* hexagonal lutetium platinum silicide (LuPt2Si) (No. 194), wavelength: 633, thickness: 10: PBEsol, from the optical spectrum intraband plasma frequency 4.80 eV
* trigonal silver rhenium oxide (AgReO4) (No. 152), compare: structure: PBEsol V_PBEsol 23.40 A^3/atom, E_f (PBEsol) -1.233 eV atom⁻¹; vs experimental value: AgReO4 (I41/a): formation enthalpy = -176 kcal/mol (298 K); AgReO4 (I41/a): volume = 14.18 Å³/atom (297 K, diffraction)